tsumoite (bismuth monotelluride), neutral C_i center, 36-atom cell, Bi-rich | DFT-LDA (remark: doubtful: it includes the strain energy of another functional's geometry) | E_form 5.11 eV
Sn2SiGe3 [P3m1] | rev-vdW-DF2 | density of states within about 0.4 eV of the Fermi energy 0.078 states/eV per atom
ordered InSe0.75S0.25 [Cm, no. 8], atomically thin sheet, 2 layers | PBE+D3(BJ) | cleaving energy 0.31 J m-2
cadmium stannate [Pbam, no. 55], (010) facet, 14.9 Å film | MACE-MPA-0 (machine-learned potential) | E_surf 0.83 J m-2
Ruddlesden-Popper Sr2MnO4 | WC | calculated largest eigenvalue gap in the neighborhood of the Fermi level 0.497 eV | calculated gap between the highest occupied and lowest unoccupied levels 0.497 eV
Nb2W2S5Se3 [Pm, no. 6] | r²SCAN+D3(BJ) (remark: doubtful: the average over energy may be far from the value at the Fermi level itself, and can even change the other way) | density of states within about 0.4 eV of the Fermi energy 0.343 states/eV per atom
Ba2PCl [R-3m, no. 166] | DFT-LDA | average volume per atom 32.8 Å³ per atom [measured: volume = 35.15 Å³/atom (diffraction)]
GaSn, (100) slab, about 11 Å thick, with Ge for the outermost Sn | DFT (PBE) | WF 4.19 eV
PbRu3O8 [C2/m, no. 12] | DFT (PBEsol) | length of lattice vector a 9.018 Å | b 6.450 Å | unit cell dimension c 4.663 Å
PbSnS2, atomically thin sheet | r2SCAN meta-GGA (remark: doubtful) | electron affinity χ 2.28 eV
lanthanum yttrium oxide [P3m1, no. 156], (11-20) facet, 7.6 Å film | DFT (PBEsol) | electron affinity χ 1.33 eV
Mg2TiGeO6 [R3] | rigid-ion Morse (force field) | Voigt–Reuss–Hill shear modulus 84.61 GPa | modulus of elasticity (Hill average) 218.7 GPa | highest zone-center phonon frequency of the computed cell 830.8 cm-1 | mixing enthalpy with respect to R-3 MgTiO3 and R-3 MgGeO3 3.219 meV atom⁻¹ | Poisson's ratio from the Hill-averaged bulk and shear moduli 0.292 | longitudinal wave velocity of the polycrystalline aggregate 8.190 km/s
MgCdZnO3 [Cm], Ni substituting for Zn, 1 in 6 | HSE06 hybrid DFT (remark: doubtful: the step to a band edge, which was taken from another method's bands, may not hold here) | calculated largest eigenvalue gap in the neighborhood of the Fermi level 1.161 eV | calculated gap between the highest occupied and lowest unoccupied levels 1.161 eV
SnSb2Te4 [R-3m, no. 166], atomically thin sheet, 1 layer | rVV10 | valence band maximum below the vacuum level 5.11 eV
ZnAl [R-3m, no. 166], neutral Zn_Al center, 50-atom cell, Zn-rich | PET-OMAD-S (machine-learned potential) | E_form 0.06 eV
ordered Ta0.5Nb0.5C [P-6, no. 174] | r2SCAN meta-GGA (remark: doubtful: the cell's symmetry or starting geometry may have kept it from a lower structure) | formation energy from the elements -0.21 eV/atom